Computed values

Crystal, Symmetry, Case, Functional, Remark, Work function [eV], experiment
ZrTiS2, P4mm, "(110) surface, 4.9 Å film", DFT-LDA, -, 3.73, -
AuGa, -, "(001)-oriented slab, around 9 angstroms thick, outermost gallium swapped out for indium", DFT-LDA, doubtful, 4.45, -
TaMoS₄, "Pm, #6", "freestanding sheet, 1 monolayer", GGA-PBE, -, 6.01, -
WP (11-20) surface, "P-6m2, #187", t_film = 6.4 Å, PW91, -, 4.64, -
NbAs₂ (110) surface, "C2/m, #12", t_film = 9.3 Å, GGA-PBE, -, 4.86, -
Ba-122 (BaFe₂As₂), -, "(101) surface plane, t_film = 3.8 Å", PW91, doubtful, 4.30, "BaFe2As2 (122-type iron arsenide, I4/mmm): work function = 1.8 eV ((001) face, photoemission spectroscopy)"
FeCo₂ (001) surface, "Cmcm, #63", t_film = 8.1 Å, GGA-PBEsol, -, 5.13, -
Sn₂SeTe (100) surface, "C2/m, #12", t_film = 7.1 Å, GGA-PBEsol, -, 4.18, -
Hf₄TiC₅ (100) surface, "C2/m, #12", t_film = 18.6 Å, GGA-PBE, -, 3.75, -
Ta₂Sn₂Se₇S, -, freestanding sheet, r2SCAN meta-GGA, doubtful, 5.29, -
BaTl₂ (11-20) surface, "P6₃/mmc, #194", t_film = 7.9 Å, GGA-PBEsol, -, 3.39, -
CoNiSi4, C2/m, "(100) surface, 6.2 Å film", GGA-PBE, -, 4.97, -
GeIn₂Te₄, "R-3m, #166", "freestanding sheet, 1 monolayer", DFT-LDA, -, 5.30, -
B2 CoAl (110) surface, "Pm-3m, #221", t_film = 10.0 Å, GGA-PBEsol, -, 4.96, -
Ti₂BC (100) surface, "P2₁/m, #11", t_film = 13.1 Å, r²SCAN+rVV10, -, 3.23, -
CoFe (010) surface, "Cmmm, #65", t_film = 8.0 Å, GGA-PBEsol, -, 5.07, -
anti-CdI2-type Ag₂F (11-20) surface, -, t_film = 4.4 Å, r2SCAN meta-GGA, -, 4.27, -
ZrTiSi₄ (010) surface, "Amm2, #38", t_film = 7.2 Å, GGA-PBE, -, 4.35, -
Ti₂Mo₂CN₃ (100) surface, "Imm2, #44", t_film = 5.7 Å, r2SCAN meta-GGA, -, 3.63, -
NiSi₂, -, "(111)-oriented slab, around 12 angstroms thick, outermost silicon swapped out for copper", GGA-PBE, -, 4.16, -
ReSTe (001) surface, "F-43m, #216", t_film = 15.3 Å, PBE+rVV10L, -, 4.76, -
WC-type VN (11-20) surface, "P-6m2, #187", t_film = 6.8 Å, DFT-LDA, -, 4.45, VN (Fm-3m): work function = 3.56 eV
fcc Cu (311) surface, -, t_film = 7.5 Å, GGA-PBE, -, 4.17, work function = 4.42 eV ((311) face)
NiFe (10-11) surface, "R-3m, #166", t_film = 4.3 Å, GGA-PBEsol, -, 4.72, -